Simulation summary

PBEsol+DMFT run on (100)-oriented intermetallic Nb₄W₅ surface [I4/mmm, #139], thickness t = 9.6 Å finished: calculated electronic band gap = 0.00 eV
mTASK run on Bi2O2BrI [P4mm], sheet, 2 layers finished: calculated electronic band gap = 2.64 eV [measured: bulk Bi2O2BrI (alloy, P4/nmm): band gap = 1.81 eV (diffuse-reflectance absorption edge)]
r2SCAN+rVV10 run on HfSiO₄ [I4₁md, #109] finished: calculated electronic band gap = 3.93 eV [measured: HfSiO4 (amorphous): band gap = 6.0 eV]
HSE06+D3 run on ZrHf₄S₅Se₅ [Cm, #8], free-standing 2D crystal, 2-layer finished: calculated electronic band gap = 1.41 eV
PBEsol run on dysprosium sulfide (DyS), (110)-oriented slab, ~8 Å thick (remark: not the ground state) finished: calculated electronic band gap = 0.00 eV
HSE06 run on GaBi₃S₃Te₂Se [Pm, #6] finished: calculated electronic band gap = 1.31 eV
LC-ωPBE run on Zn₂Cd₃MgTe₄S₂ [Cm, #8] finished: calculated electronic band gap = 6.74 eV
HISS run on Mg4La2PtPd [Amm2] finished: calculated electronic band gap = 0.00 eV
HSE06 run on (100)-oriented intermetallic RuSn₂ surface [I4/mcm, #140], thickness t = 9.5 Å finished: calculated electronic band gap = 0.00 eV
HISS run on intermetallic MgZr₂Au₃, (101)-oriented slab, thickness ≈ 12 Å, indexed as {301} in the underlying tetragonal cell finished: calculated electronic band gap = 0.00 eV
HSE06 run on silver manganese chromium sulfide (Ag₂MnCr₂S₆) [C2/m, #12], (010) slab, thickness t = 15.4 Å finished: calculated electronic band gap = 0.88 eV
PBEsol run on (110)-oriented TaRb₃Se₂Po₂ surface [Fmm2, #42], thickness t = 17.0 Å finished: calculated electronic band gap = 1.52 eV